First-principles data

Crystal; Symmetry; System; lab value; Functional; Remark; Volume [Å³ per atom]
K5NaSe3; P-62m; at 6 GPa; -; WC; -; 26.9
SnMg2SiO6; R3, #146; -; -; rigid-ion Morse (force field); -; 10.3
Fe2MnPd3Ni2; Amm2; -; -; PBEsol; not the ground state; 12.7
Nb3Ta4C7; R-3m, #166; (0001) biaxial strain, ε = +2%; -; PET-OMat-S (machine-learned potential); -; 11.6
InAl5N6; P31m, #157; (0001) biaxial strain, ε = -1.5%; -; PBEsol+D3(BJ); -; 10.8
CoSBr; Pmmn; -; -; vdW-DF; -; 21.7
PbGe2SiO8; P3m1, #156; -; -; PBEsol; -; 22.4
AlLuO3; C2/m, #12; at 6 GPa; -; PET-OMat-S+D3(BJ) (machine-learned potential); -; 10.8
TiZrBa2O6; P4/mmm, #123; (001) biaxial strain, ε = +1%; -; PBE; -; 14.3
BaLaNi2O5; P4/mmm; -; -; PBE+U; -; 13.7
Ga8As5Sb3; Cm, #8; +1% uniaxial strain parallel to [001]; -; PBE; -; 26.2
Nb3W4; Cm; -; -; PET-OMat-S (machine-learned potential); -; 17.0
ZnMg3Te4; Cmmm, #65; +3% uniaxial strain parallel to [001]; -; r²SCAN; -; 26.5
In2GeHfO7; Cm, #8; -; -; PBE; -; 14.5
PbGe3Se4; Pm, #6; (001) biaxial strain, ε = +3%; -; rev-vdW-DF2; -; 26.1
NbAgS3; R3c, #161; -; -; PBEsol; -; 19.6
SiC; P63/mmc, #194; at 10 GPa; SiC (R3m) at ambient pressure: volume = 10.36 Å³/atom (diffraction); CHGNet 0.3.0 (machine-learned potential); -; 8.2
wurtzite ZnO; -; -1.2% uniaxial strain parallel to [0001]; unstrained ZnO (P63mc): volume = 11.90 Å³/atom (298 K, diffraction); r²SCAN; -; 11.8
SnTiCaSrO6; I-4, #82; -; -; SevenNet-0 (machine-learned potential); -; 12.6
HgSnSe2; R-3m, #166; -; -; PBE; -; 25.8
AlZn2Mn3; P4/mmm, #123; -; -; PET-OMat-S (machine-learned potential); -; 13.4
Sc2YN3; P-3m1, #164; +1% uniaxial strain parallel to [0001]; -; PBEsol; -; 12.2
CoRu; Cm, #8; -4.5% uniaxial strain parallel to [001]; -; PET-OMat-S (machine-learned potential); -; 12.0
Cd5S3Se2; R3m, #160; -; -; PBEsol; -; 26.1